Calculations on Ga2UO6 (#162) with DD-r2SCANH with spin-orbit coupling yield a minimum direct energy gap less the fundamental gap with the dielectric-dependent hybrid DD-r²SCANH of 0.03 eV.

With r²SCAN, we obtain for scandium(III) phosphate (#88) a ΔHf of -3.1 eV/atom.

With DD-RSH-CAM with spin-orbit coupling, we obtain for CaAl2As2 (#194) a calculated smallest vertical gap relative to the band gap Eg, both from DD-RSH-CAM of 1.07 eV.

With HSE, we obtain for HgIF (#36) a calculated direct band gap of 2.93 eV.

Calculations on B3PS2 (#160) with r2SCAN+rVV10 yield a me* of 0.42 m_e.

With r²SCAN, we obtain for LiZnGa (Cmcm) a magnetic moment of 0.0 μB per atom.

With r2SCAN+D4, we obtain for Lu2AgCuSe4 (Pmn21) a calculated Eg of 1.9 eV.

With r²SCAN, we obtain for dicesium telluride (#62) an atomic volume of 53 Å3/atom.

With r²SCAN, we obtain for SrMgGe (#62) an atomic volume of 26 Å3/atom.

With r2SCAN+rVV10, we obtain for Rb2MgSnCl6 (P21) a ΔHf of -2.0 eV/atom.

Calculations on Pb2SnBr6 (#12) with HSE yield a calculated direct band gap of 2.78 eV.

With r2SCAN+rVV10, we obtain for LiSbTeO6 (P312) a calculated Eg of 3.1 eV.

With r2SCAN+rVV10, we obtain for caesium thiocyanate (#62) an atomic volume of 25 Å3/atom. Measurements on CsSCN (Pnma) find a volume of 26.31 Å³/atom (diffraction).

Calculations on Sr3PbS4 (#221) with r²SCAN yield a me* of 0.24 m_e.

With GGA-PBEsol, we obtain for TcIrPt (#63) a magnetic moment of 0.0 μB per atom.

With the Bethe-Salpeter equation (on r2SCAN's bands, from G0W0's gap), we obtain for CsB(OH)4·2H2O (#114) (gap: G0W0) a calculated excitation energy of the lowest bright exciton (using the G0W0 quasiparticle gap) of 8.37 eV.

Calculations on ScGaS2 (#166) with r²SCAN yield an atomic volume of 21 Å3/atom.

With Boltzmann equation in PET-MAD, on a structure that the potential relaxed and DFT didn't, we obtain for BaIn2Te4 (#66) (temperature: 300) a wave-like tunneling fraction of κL at 300 K from the Boltzmann transport equation with a machine learning potential of 6 %, a fraction of the scattering of heat-carrying phonons arising from four-phonon (4ph) processes at 300 K in a Boltzmann transport calculation with a machine learning interatomic potential (MLIP) of 9 % and a MFP below which phonons contribute 50% of κ_lat at 300 K (ML potential, BTE) of 22.8 nm.

Calculations on Cs2AgNbS4 (#70) with r2SCAN+rVV10 yield an atomic volume of 32 Å3/atom. In the lab, Cs2AgNbS4 (Fddd) shows a volume of 32.21 Å³/atom (diffraction).

Calculations on scheelite scandium orthovanadate with r²SCAN yield a high-frequency relative permittivity of 5.53, a frequency of the softest optical mode at the Brillouin-zone center of 185 cm⁻¹, an ω_max(Γ) with LO–TO splitting of 914 cm⁻¹ and a mean polar phonon frequency of 263 cm⁻¹.

With r²SCAN, we obtain for NaAgY2S4 (#166) a volumetric mass density of 4.11 g/cm^3, a formation energy with respect to competing phases of 17 meV atom⁻¹ and a cohesion energy of 4.84 eV/atom.

With HSE, we obtain for matlockite-type lead bromide fluoride a calculated Eg of 3.5 eV.

With r²SCAN, we obtain for Ta2HSe4 (#160) an atomic volume of 20 Å3/atom.

Calculations on BeGeN2 (#33) with the Bethe-Salpeter equation (on r2SCAN's bands) yield a total oscillator strength f_tot of the first bright exciton of 0.32 per nm³, an oscillator strength f of the lowest-energy bright exciton, maximized over light polarization of 1.0 per nm³, a BSE-calculated electron–hole binding energy of the lowest-lying spin-singlet exciton of 0.174 eV, an energy of the first bright exciton relative to the lowest singlet exciton of 0.000 meV and an energy of the first non-dark singlet exciton relative to the lowest singlet of 0.000 meV.